| Compound | Symmetry | Case | Functional | Cell volume per atom [Å^3/atom] | observed |
|---|---|---|---|---|---|
| lanthanum titanium oxide La₄Ti₃O₁₂ | R-3 | under 3 GPa | PET-OMat-S+D3(BJ) (machine-learned potential) | 12.1 | La4Ti3O12 (R-3) at ambient pressure: volume 12.33 Å³/atom (diffraction) |
| RbMg₄PAs₂ | P4/mmm | - | LDA | 23.8 | - |
| tin sulfide SnS₂ | P2₁/c | - | r2SCAN+D3(BJ) | 27.5 | - |
| barium aluminum hafnium oxide BaAl₂HfO₆ | P4/mmm | - | PBEsol | 10.3 | - |